## trigonal Sc<sub>2</sub>InN<sub>3</sub> (P-3m1, trigonal)
LAK results
V/N: 12.1 Å³ per atom

## trigonal CdZnTe<sub>2</sub> (P3m1, trigonal), uniaxial [11-20] strain of +0.75%
bond-order (force field) results
V/N: 30.8 Å³ per atom

## orthorhombic FePtPdNi (Pmmm, orthorhombic), +1% biaxial strain parallel to (001)
DFT-PBE results
V/N: 13.8 Å³ per atom

## rhombohedral MgZnO<sub>2</sub> (R-3m, rhombohedral), +0.75% biaxial strain parallel to (0001)
DFT-PBE results
V/N: 10.0 Å³ per atom

## Cs2PbSnCl6 (P4/mmm)
PET-OMat-S (machine-learned potential) results
V/N: 36.8 Å³ per atom

## InN, uniaxial [0001] strain of -1%
PET-MAD-S 1.6 (machine-learned potential) results
V/N: 15.5 Å³ per atom
experiment: unstrained InN (P63mc): volume = 15.39 Å³/atom (diffraction)

## L12 Fe<sub>3</sub>Pt
MACE-MPA-0 (machine-learned potential) results
V/N: 13.1 Å³ per atom
experiment: volume = 12.97 Å³/atom (diffraction)

## orthorhombic LuSBr (Pmmn, orthorhombic)
rev-vdW-DF2 results
V/N: 27.7 Å³ per atom

## SnMoTe4 (P2/m)
rev-vdW-DF2 results
V/N: 28.7 Å³ per atom

## ceria (CeO<sub>2</sub>)
DFT-r2SCAN results
V/N: 13.4 Å³ per atom
experiment: volume = 13.20 Å³/atom (diffraction)

## K2CdF2Cl2 (I4/mmm)
PET-MAD-S 1.6 (machine-learned potential) results
V/N: 26.1 Å³ per atom

## tetragonal KNaTa<sub>2</sub>S<sub>6</sub> (P4/mmm, tetragonal), 4 GPa
PET-OMat-S (machine-learned potential) results
V/N: 21.8 Å³ per atom